First-principles data

GFN1-xTB (tight binding) run on ordered Hf0.25Ti0.75O2 (P2), (001) plane strained biaxially by +2% finished: volume = 9.9 Å3/atom
GFN1-xTB (tight binding) run on In4PN3 (P-43m) finished: volume = 19.6 Å3/atom
r²SCAN run on ordered GaSe0.25S0.75 (Pm) finished: volume = 23.6 Å3/atom
LDA run on ordered Cd0.75Zn0.25S (P-43m), pressurized to 4.5 GPa finished: volume = 21.4 Å3/atom
GGA-PBE run on WSiC2 (P3m1) finished: volume = 11.8 Å3/atom
optB88-vdW run on fluorite-type IrO2 finished: volume = 10.1 Å3/atom [measured: IrO2 (P42/mnm): volume 10.68 Å³/atom (diffraction)]
GGA-PBE run on SnPbSSe (P4/mmm) finished: volume = 27.5 Å3/atom
LDA run on MoRuN2 (R-3m), pressurized to 6 GPa finished: volume = 9.4 Å3/atom
MACE-MPA-0 (machine-learned potential) run on CoMn (P-6m2) finished: volume = 10.5 Å3/atom
LDA run on AlIn2As3 (P3m1) finished: volume = 25.7 Å3/atom
r2SCAN+D3(BJ) run on Mo3NbS7Se (Pm) finished: volume = 18.5 Å3/atom
GGA-PBE run on Mg2Pb (Fm-3m) finished: volume = 27.5 Å3/atom [measured: volume 26.38 Å³/atom (293 K, diffraction)]
PET-OMat-S (machine-learned potential) run on ordered Sn1.5Ge0.5C (P3m1) finished: volume = 20.3 Å3/atom
PET-OMat-S (machine-learned potential) run on zincospiroffite (Zn2Te3O8), (001) plane strained biaxially by +2% finished: volume = 16.1 Å3/atom [measured: unstrained Zn2Te3O8 (C2/c): volume 14.82 Å³/atom (diffraction)]
optB88-vdW run on LaB6 (Pm-3m), -0.75% uniaxial strain along [001] finished: volume = 10.2 Å3/atom [measured: unstrained LaB6 (Pm-3m): volume 10.26 Å³/atom (diffraction)]
GGA-PBEsol run on NiPtMn6 (P4/mmm) finished: volume = 11.0 Å3/atom
MACE-MPA-0 (machine-learned potential) run on HfGeSi2O8 (P3m1), at 3 GPa finished: volume = 20.7 Å3/atom
GGA-PBEsol run on ordered CaCl0.4Br1.6 (P4/n) finished: volume = 26.5 Å3/atom
LDA run on Ge4S3Se5 (C2), +2% biaxial strain in the (001) plane finished: volume = 25.1 Å3/atom
SevenNet-0 (machine-learned potential) run on NiPt3Si4 (Cmc21), (001) plane strained biaxially by -2% finished: volume = 14.5 Å3/atom
PET-MAD-S 1.6 (machine-learned potential) run on TiHfN (Cmmm), (001) plane strained biaxially by +3% finished: volume = 14.4 Å3/atom
rev-vdW-DF2 run on ordered W0.5Mo0.5SSe (P3m1) finished: volume = 19.2 Å3/atom
GGA-PBEsol run on Cu2InGaSe4 (I-4), +3% uniaxial strain along [001] finished: volume = 23.0 Å3/atom
GGA-PBE run on Ti2CN (P3m1), [0001] axis strained uniaxially by +2.4% finished: volume = 10.0 Å3/atom